First-principles data

| Crystal | Symmetry | Case | Theory | Remark | Result | observed |
|---|---|---|---|---|---|---|
| CaCeAg4 | Imm2 | - | r²SCAN | - | calculated band gap 0.00 eV | - |
| BaMn2Si2O7 | C2/c | neutral Va_Mn defect, Mn-rich | r²SCAN+U | - | formation energy 3.80 eV | - |
| Li2AgF4 | P2_1/c | - | r²SCAN | - | formation energy -2.35 eV per atom | - |
| Li2CaGeO4 | I-42m | - | HSE06 | - | volume 10.9 Å³ per atom | volume = 10.89 Å³/atom (diffraction) |
| hexagonal FeInO3 | P63/mmc | - | HSEsol | - | formation energy -1.74 eV per atom | - |
| NbTeSe | R3m | - | optB86b-vdW | - | density 6.86 g/cm³; energy above competing phases 27 meV/atom; states at Fermi level 1.17 per eV per atom | - |
| K2UOS3 | Pnma | - | r²SCAN | - | volume 26.1 Å³ per atom | - |
| Pd6Al | R-3m | - | r²SCAN+rVV10 | - | volume 14.6 Å³ per atom | - |
| GaSn2Sb | I-42d | - | r²SCAN+rVV10 | - | bulk modulus 47 GPa | - |
| AgIn2I3 | Pnma | (203) surface | r²SCAN+rVV10 | - | surface energy 0.23 J/m² | - |
| rock-salt MnN | Fm-3m | - | r²SCAN | - | bulk modulus 204 GPa | MnN (I4/mmm): bulk modulus = 173 GPa (powder, X-ray diffraction in a diamond anvil cell) |
| CrTiTaO6 | P4_2nm | - | r²SCAN+U | - | energy to give off O2 7.18 eV per molecule; mass that the first step gives off as O2 2.1 % | - |
| LuBiO2 | R-3m | - | r²SCAN | - | density 9.86 g/cm³; energy above competing phases 114 meV/atom; cohesive energy 5.64 eV/atom; states at Fermi level 0.11 per eV per atom | - |
| HfTi6Sn4 | R-3m | - | r²SCAN | - | shear modulus 45 GPa; Young's modulus 119 GPa | - |
| A15 Ti3Ir | - | (100) facet | r²SCAN | - | work function 3.83 eV | - |
| FeSbS | P2_1/c | - | rev-vdW-DF2 | - | volume 16.5 Å³ per atom | volume = 16.59 Å³/atom (diffraction) |
| Ca3MoO6 | R3 | - | HSE06 | - | calculated band gap 4.12 eV | - |
| HfMnSi | Pnma | elements: metals | r²SCAN | - | energy of the cheapest swap of two unlike atoms 2.81 eV | - |
| high-temperature La2WO6 | - | - | r²SCAN | - | formation energy -3.27 eV per atom | La2WO6 (phase not stated): formation enthalpy = -2807 kJ/mol |
| CaV3O5 | P21/m | - | r²SCAN+U | - | density 4.77 g/cm³; energy above competing phases 16 meV/atom | - |
| SrMg6In2 | P4/mmm | (112) facet | r²SCAN | on (112), N next to Mg and Sr, H to In and Sr | barrier to splitting adsorbed NH3 in r2SCAN 1.17 eV; barrier to splitting gaseous NH3 in r2SCAN 0.37 eV; energy of NH3's fragments side by side in r2SCAN -0.65 eV; transition-state energy for splitting NH3 in r2SCAN 0.371 eV | - |
| ordered CdSe0.25S0.75 | Pmn2_1 | As_S defect | r²SCAN+rVV10, against HSE06's band edges | - | defect's acceptor level, above the valence-band top 0.98 eV; defect's deepest level, from the nearer band edge 0.98 eV | - |
| Ta2O3(TeO3)2 | P2_1/c | - | the study of doping limits (r²SCAN, against HSE06's band edges) | - | n-type doping limit below the conduction-band bottom 1.01 eV; p-type doping limit above the valence-band top 1.78 eV | - |
| Lu2B4O9 | P-1 | - | r²SCAN+rVV10 | - | magnetic moment 0.00 μB per atom | - |
| Ag(TeO3)Cl | P-1 | - | r²SCAN+rVV10 | - | magnetic moment 0.00 μB per atom | - |
| Ruddlesden-Popper SrLa2Al2O7 | I4/mmm | - | r²SCAN, harmonic | - | lowest optical phonon at Γ (negative if imaginary) by r2SCAN 96 cm⁻¹; highest phonon at Γ without the LO shift by r2SCAN 759 cm⁻¹; lowest phonon among the waves that double the cell (negative if imaginary) by r2SCAN 62 cm⁻¹; most imaginary phonon (negative, or 0 if there is none) by r2SCAN 0 cm⁻¹; top of the phonon spectrum by r2SCAN 807 cm⁻¹; mean phonon frequency by r2SCAN 347 cm⁻¹ | - |
| Y4CuTe3 | R-3m | (01-15) facet | r²SCAN+rVV10 | - | surface energy 0.80 J/m² | - |
| MgZnTi2O6 | R3 | - | HSE06 | - | magnetic moment 0.00 μB per atom | - |
| PtSe2 | R-3m | neutral Va_Se defect | r²SCAN+rVV10 | - | change of the net moment by a vacancy 0.00 μB | - |
| CdSe | P3_221 | - | r²SCAN+rVV10 | - | calculated band gap 0.91 eV | CdSe (P63mc): band gap = 1.75 eV (n-type) |
| Sc2OsPb | Fm-3m | (100) surface | r²SCAN | - | work function 3.76 eV | - |
| BeZnSi2P4 | I-4 | - | r²SCAN's bands and phonons, by Fröhlich's formula | - | Fröhlich coupling α of the more strongly coupled carrier, with r2SCAN's phonons 0.2 | - |